We ran optB86b-vdW on Rb3Nb2AsSe11 (space group Cc) and found that its E_form is -0.76 eV atom⁻¹.
Experiment gives GdPt2 (Fd-3m) a volume of 18.54 Å³/atom (diffraction). We ran optB86b-vdW on intermetallic GdPt2 (space group Fd-3m) and found that its mean atomic volume is 18.8 Å³ per atom.
We ran r2SCAN0 on CrF3 (space group R-3c) (remark: in its own antiferromagnetic order) and found that its net magnetic moment μ is 0.00 μB/atom.
In the lab, BiSeI (Pnma) shows a = 8.707, b = 4.22, c = 10.584 Å (on the paper's own axes). When BiSeI (space group Pnma) is calculated with vdW-DF-cx, the cell parameter a is 8.637 Å, the unit-cell edge length b is 4.196 Å and the cell length c is 10.543 Å.
We ran r2SCAN0 on the gold chloride AuCl3 (space group P2_1/c) and found that its theoretical minimum direct energy gap is 3.64 eV.
In experiments on CaSnO3 (Pnma), a = 3.92 Å (perovskite, on the paper's own axes). We ran r2SCAN+rVV10 on perovskite CaSnO3 and found that its cell parameter a is 5.671 Å, its unit-cell edge length b is 7.871 Å and its cell length c is 5.498 Å.
As measured, KCl (Fm-3m) has a shear modulus of 10.2 GPa (polycrystal, 99% dense), a Young's modulus of 23 GPa (polycrystal, 298 K), a Poisson's ratio of 0.28 (298 K, adiabatic, Hill average of single-crystal elastic constants, ultrasonic), a C11 of 38.8 GPa (single crystal) and a C12 of 6.9 GPa (295 K). When the potassium chloride KCl is calculated with HSE06+D3, the G_iso is 10.9 GPa, the polycrystalline elastic modulus E is 27.9 GPa, the orientation-averaged Poisson's ratio is 0.279, the elastic stiffness coefficient c11 is 53.0 GPa, the elastic stiffness coefficient c12 is 5.1 GPa and the elastic stiffness coefficient c13 is 5.1 GPa.
In experiments on InSb2Se4Br (C2/m), the band gap is 1.35 eV (UV-vis diffuse reflectance). We ran r2SCAN+rVV10 on InSb2Se4Br (space group C2/m) and found that its theoretical minimum direct energy gap is 1.36 eV.
In the lab, Nb3Sn (Pm-3n) shows a = 5.29 Å (beta-W type, 75.1 at.% Nb). When cubic Nb3Sn is calculated with PBE+D3, the cell parameter a is 5.255 Å.
When NbN (ε, hexagonal, P63/mmc) is measured, the formation enthalpy is -236.6 kJ/mol. When NbN (space group Fm-3m) is calculated with r2SCAN+D3, the E_form is -1.17 eV atom⁻¹.
Experimentally, Rh2O3 (R-3c) has a band gap of 1.4 eV (I). When Rh2O3 (space group R-3c) is calculated with r2SCAN+D3, the theoretical energy gap is 0.99 eV.
In the lab, Ca3WO6 (P21/c) shows a formation enthalpy of -2930 kJ/mol (298 K, thermochemical tables). We ran r2SCAN+D4 on the calcium tungsten oxide Ca3WO6 (space group P2_1/c) and found that its E_form is -3.09 eV atom⁻¹.
Experimentally, Y2Mo4O15 (P21/c) has a volume of 15.79 Å³/atom (293 K, diffraction). When the yttrium molybdenum oxide Y2Mo4O15 (space group P2_1/c) is calculated with rev-vdW-DF2, the mean atomic volume is 15.9 Å³ per atom.
We ran B3LYP on o-LuFeO3 and found that its E_form is -2.81 eV atom⁻¹.
When MgCu2-type ZrV2 is calculated with r2SCAN+rVV10, the atomization energy per atom is 5.21 eV atom⁻¹.
When Zn2Te3O8 (space group C2/c) is calculated with HSE06+D3, the ε_∞ is 3.88.
In experiments on LaNiC2 (Amm2), the Debye temperature is 445 K (orthorhombic Amm2, calorimetric, low-temperature specific heat). We ran revPBE+D3 on the lanthanum nickel carbide LaNiC2 (space group Amm2) and found that its speed of sound for longitudinal waves is 6.09 km/s, its shear-wave speed is 3.49 km/s and its Debye characteristic temperature is 481 K.
We ran r2SCANh on TiBr2 (space group P-3m1) and found that its theoretical energy gap is 2.14 eV.
In the lab, KI (Fm-3m) shows a volume of 44.09 Å³/atom (diffraction). We ran vdW-DF-cx on rock-salt KI and found that its mean atomic volume is 43.9 Å³ per atom.
We ran r2SCAN+D3 on BiTeCl (space group P6_3mc) and found that its mean atomic volume is 33.1 Å³ per atom.
We ran optB86b-vdW on SrHI3O9 (space group P2_1/c) and found that its mean atomic volume is 14.6 Å³ per atom.
When BaFeSi4O10 (space group P4/ncc) is calculated with revPBE+D3 (remark: D3 may have made this false), the theoretical minimum direct energy gap is 1.31 eV.
We ran r2SCANh on scheelite-type SrMoO4 (remark: the highest of several in any direction) and found that its long-wavelength LO phonon frequency ω_LO is 935 cm⁻¹.
We ran revPBE on Cs2W3O9(TeO3) (space group P6_3) and found that its ε_∞ is 4.01.
We ran HSEsol on the barium erbium zinc oxide BaEr2ZnO5 (space group Pnma) (remark: 4f levels left out) and found that its theoretical minimum direct energy gap is 4.67 eV.
Experimentally, Lu5Ge3 (P63/mcm) has a formation enthalpy of -744.8 kJ/mol, or -0.9649 eV/atom (298.15 K). When the lutetium germanide Lu5Ge3 (space group P6_3/mcm) is calculated with r2SCANh, the E_form is -0.89 eV atom⁻¹.
When MgAgAs-type ErPdSb is calculated with RPBE, the elastic stiffness coefficient c33 is 131 GPa, the elastic stiffness coefficient c44 is 46.1 GPa and the elastic stiffness coefficient c66 is 46.1 GPa.
Measurements on La2Ti2O7 (P21) find a = 7.809, b = 5.546, c = 13.014 Å (powder diffraction, on the paper's own axes). We ran DFT (r2SCAN) on La2Ti2O7 (space group P21) and found that its cell parameter a is 7.798 Å, its unit-cell edge length b is 5.577 Å, its cell length c is 13.094 Å and its interaxial angle β is 98.59 °.
In experiments on OsSb2 (Pnnm), the optical gap is 0.21 eV (at 298 K, by diffuse reflectance). When marcasite-type OsSb2 (geometry: r2SCAN) is calculated with G0W0 and the Wannier-Mott model, for the lowest exciton, which may be dark or indirect (remark: estimated for the indirect exciton, with the direct one at 1.07 eV, and with the binding by the Wannier–Mott model), the theoretical optical band gap is 0.70 eV.
In experiments on YMnO3 (hexagonal, P63cm), the saturation moment per atom is 0.04 μB (in a saturating field, average per Mn over oxygen-deficient strained film on Al2O3 with coexisting ferromagnetic and antiferromagnetic regions, SQUID magnetometry). We ran rVV10 on h-YMnO3 (space group P6_3cm) (remark: in its own antiferromagnetic order) and found that its net magnetic moment μ is 0.00 μB/atom.
When intermetallic AuGa2 (space group Fm-3m) is calculated with DFT (PBE), the bulk elastic modulus is 68 GPa.
Experiment gives Ni2MnGa (Fm-3m) a = 5.822 Å (L2_1, single crystal). We ran optB86b-vdW on Ni2MnGa (space group Fm-3m) and found that its cell parameter a is 5.759 Å.